Calculated properties

When NbSiAs (space group P4/nmm) is calculated with r²SCAN+D3(BJ)-ATM, the cell volume per atom is 16 Å³ per atom. In experiments on it, the volume is 16.04 Å³/atom (diffraction). When a Vac_Si (q = 0) center in Si2GeSn (space group P-4m2) (32-site supercell, all Δμ = 0 relative to the elemental phases) is calculated with PET-MAD-S 1.6 (machine-learned potential), the E_f is 1.9 eV. We ran PW91 on Hf2Ni2PbSi (space group P-4m2) and found that its cell volume per atom is 18 Å³ per atom. When the (110) facet of beta-brass (CuZn) (space group Pm-3m) (t_film = 12.5 Å) is calculated with MACE-MPA-0 (machine-learned potential), the surface energy σ is 1.0 J/m^2. We ran DFT-LDA on a (110)-oriented slab of Si2N2O (thickness ~14 Å, As replacing the outermost N atoms) and found that its E_vac − E_VBM is 5.7 eV. We ran DFT (PBEsol) on TeSO6 (space group R-3) and found that its unit cell dimension a is 4.657 Å and its unit-cell edge length c is 12.25 Å. When Hf2TaNb2CN4 (space group Cm) is calculated with DFT (PBEsol), the calculated density is 11.96 g cm⁻³, the mean NN distance is 2.173 Å, the unit cell dimension a is 10.44 Å, the b-axis length is 3.133 Å, the unit-cell edge length c is 7.718 Å and the ∠(a, c) of the conventional cell is 119.5 degrees. When ilmenite-type ZnGeO3 (space group R-3) is calculated with DFT (PBE), the cell volume per atom is 10 Å³ per atom. We ran r²SCAN+D3(BJ) on I substituting for Se (site 3 of 4) in Bi5SbSe4Te5 (space group P3m1) (25% I) and found that its calculated maximum gap around the Fermi energy is 0.204 eV and its calculated occupied-unoccupied gap is 0.000 eV. We ran PET-OMAD-S (machine-learned potential) on a Vac_Ge (q = 0) center (site 2 of 3) in GeSi3 (space group P1) (supercell size: 24 atoms, chemical potential limit: Si-rich) (remark: doubtful: the cell, or its vacuum, may be too small for this result) and found that its E_f is 2.8 eV. When ZrTiN2 (space group P-6m2) is calculated with DFT-LDA (remark: doubtful: it includes the strain energy of another functional's geometry), the formation energy from the elements is -2.0 eV/atom. We ran CHGNet 0.3.0 (machine-learned potential) on Mn2AlAs (space group P21) and found that its cell volume per atom is 13 Å³ per atom. We ran DFT (PBEsol) on the (010) FeAsS surface (space group P21/c) (t_film = 11.2 Å) (remark: doubtful) and found that its EA is 4.8 eV. When Zn3STe2 (space group P3m1) is calculated with DFT (PBEsol), the formation energy from the elements is -0.5 eV/atom. When an ultrathin sheet of Hf3ZrSeS7 is calculated with DFT (PBEsol), the hole conductivity effective mass (directional harmonic mean) is 0.233 m_e. When the (111) W surface (t_film = 4.6 Å) is calculated with DFT (PBEsol), the work function is 4.1 eV. Measurements on it find a work function of 4.46 eV (single crystal, (111) face, field emission). When the (11-20) surface of Al2AsP (space group P3m1) (11.9 Å film) is calculated with LAK, the EA is 3.6 eV. When AlIn2GaO6 (space group R3) is calculated with DFT (PBE), the conduction-band effective mass is 0.24 m_e. When an ultrathin sheet of orthorhombic GeSe (3-layer stack) is calculated with HSE06@PBE, the calculated VBM–CBM gap is 1.4 eV. When GeSe (Pnma) is measured, the band gap is 1.26 eV (nanostructure, 4 layers, diffuse reflectance). When a Vac_W (q = 0) center in orthorhombic WP (32-atom simulation cell) is calculated with DFT (PBE), the average outward displacement of the defect's nearest neighbors is -0.095 Å and the largest displacement of a host atom is 0.163 Å. We ran WC on a N_i (q = 0) center in TiN (space group I4/mmm) (biaxially strained by -1% in the (001) plane, cell of 32 atoms) and found that its DOS within ~0.4 eV of E_F is 0.364 states/eV per atom. We ran vdW-DF-C09 on RuCo2 (space group P-3m1) and found that its magnetic moment per atom is 0.9 μB per atom. When La2CeIr9 (space group R3m) is calculated with SCAN (remark: doubtful: it includes the strain energy of another functional's geometry), the E_mix (ref. LaIr3 and CeIr3, both R-3m) is 6.354 meV/atom. When TiVSi4 (space group F222) is calculated with PET-MAD-S 1.6 (machine-learned potential) (remark: without LO-TO splitting), the maximum zone-center phonon frequency (no LO-TO splitting) is 461 cm-1. We ran r2SCAN meta-GGA on the (0001) dhcp Al surface (t_film = 6.9 Å) (remark: doubtful) and found that its DOS within ~0.2 eV of E_F is 0.259 states/eV per atom. When Cu3AgO2 (space group R-3m) is calculated with MACE-MPA-0 (machine-learned potential), the bulk modulus B is 72 GPa. We ran BLYP on KNaTe (space group Pnma) and found that its formation energy from the elements is -1.2 eV/atom. We ran r2SCAN meta-GGA on the (100) HfZr5Au2Ag surface (space group Fmm2) (t_film = 9.2 Å) and found that its mean NN distance is 2.877 Å, its film thickness t from the outermost nuclear positions is 6.837 Å and its shortest interatomic distance is 2.829 Å. When a (100)-oriented slab of Zr3Si2 (thickness ~11 Å, Ga replacing the outermost Si atoms) is calculated with DFT-LDA, the DOS within ~0.2 eV of E_F is 1.029 states/eV per atom. When YScInN3 (space group P3m1) is calculated with PET-OMAD-S (machine-learned potential), the elastic constant C44 is 80.12 GPa. When RuIr (space group P-3m1) is calculated with r2SCAN meta-GGA, the DOS within ~0.2 eV of E_F is 0.823 states/eV per atom. When the (11-20) MgZnO2 surface (space group P3m1) (t_film = 8.2 Å) is calculated with r2SCAN meta-GGA, the E_vac − E_VBM is 5.9 eV.